crystal & space group & system & experiment & theory & remark & result \\
\hline
TaMoSSe3 & P3m1 & -1% biaxial strain in the (0001) plane & - & PBE+D3(BJ) & - & a 3.288 Å; c-axis length 12.51 Å; density ρ 7.738 g/cm^3; nearest-neighbor distance averaged over all atoms 2.511 Å; d$_{min}$(Ta–first shell) 2.451 Å; longest Ta bond length in the first coordination shell 2.581 Å \\
ReO3-type AlF$_{3}$ & - & -1% biaxial strain in the (001) plane & unstrained AlF3 (R-3c): band gap = 11.0 eV (approximate value) & r²SCAN+D3(BJ) & - & calculated smallest valence-to-conduction band gap at the same k-point 9.515 eV \\
GaS & - & two-dimensional structure, +1.5% uniaxial strain in its plane, at right angles to a shortest lattice vector, other dimensions held & - & DFT (PBEsol) & - & electron affinity (EA) 3.8 eV \\
trigonal ordered Si$_{0.5}$Ge$_{0.25}$Sn$_{0.25}$ & P3m1 & - & - & DFT (PBEsol) & - & cell volume per atom 24 Å³ per atom \\
epsilon-FeSi & - & -1.5% uniaxial strain along [111] & unstrained FeSi (cubic, P213): band gap = 0.06 eV (approximate, below 100 K; gap closes at higher temperature) & DFT (PBE) & doubtful: the gap is so narrow that the bands may be crossed or inverted & calculated bandgap energy 0.1 eV \\
trigonal Co$_{2}$Pd & P-3m1 & -1.5% uniaxial strain along [0001] & - & PET-OMat-S (machine-learned potential) & - & cell volume per atom 12 Å³ per atom \\
Be4TiV & F-43m & +2.4% biaxial strain in the (110) plane, other dimensions held & - & DFT (PBEsol) & - & nearest-neighbor distance averaged over all atoms 2.359 Å; d$_{min}$(V–first shell) 2.616 Å; longest V bond length in the first coordination shell 2.789 Å \\
hexagonal TaAl & P-6m2 & - & TaAl (phase not stated): formation enthalpy = -19.2 kcal/mol (298 K) & DFT (PBE) & - & ΔE$_{f}$ -0.2 eV atom⁻¹ \\
PtSe$_{2}$ & - & two-dimensional structure, +1% uniaxial strain in its plane, at right angles to a shortest lattice vector, other dimensions held & - & LAK & doubtful & average electron effective mass 0.32 m0 \\
rhombohedral FePtNi$_{2}$ & R-3m & - & - & SevenNet-l3i5 (machine-learned potential) & - & bulk modulus B 186 GPa \\
Ru4GeSi3 & R3 & +0.75% uniaxial strain along [0001] & - & GW (G0W0 from PBE) & doubtful: the step to a band edge, which was taken from another method's bands, may not hold here & calculated smallest valence-to-conduction band gap at the same k-point 0.369 eV \\
rutile HfO$_{2}$ & - & -1% uniaxial strain along [100] & unstrained HfO2 (phase not stated): smallest direct gap = 5.9 eV & hybrid DFT (HSE06) & - & calculated smallest valence-to-conduction band gap at the same k-point 5.691 eV \\
AlBN2 & Pmmn & - & - & GW (G0W0 from PBE) & - & calculated bandgap energy 4.7 eV \\
rhombohedral ordered AlP$_{0.4}$As$_{0.6}$ & R3m & -1% biaxial strain in the (0001) plane & - & PBE+D3(BJ) & - & cell volume per atom 21 Å³ per atom \\
hexagonal MoSSe & P-6m2 & +1% biaxial strain in the (0001) plane & MoSSe (Janus 2H-type monolayer, P3m1): highest zone-centre phonon = 441 cm⁻¹ (monolayer, 298 K, Raman) & DFT (LDA) & without LO-TO splitting & top zone-centre optical mode 458 cm⁻¹ \\
orthorhombic ZrTa$_{2}$WC$_{4}$ & Cmmm & +2% biaxial strain in the (010) plane & - & DFT (r2SCAN) & - & electronic density of states near the Fermi level (within about 0.2 eV) 0.301 states/eV per atom \\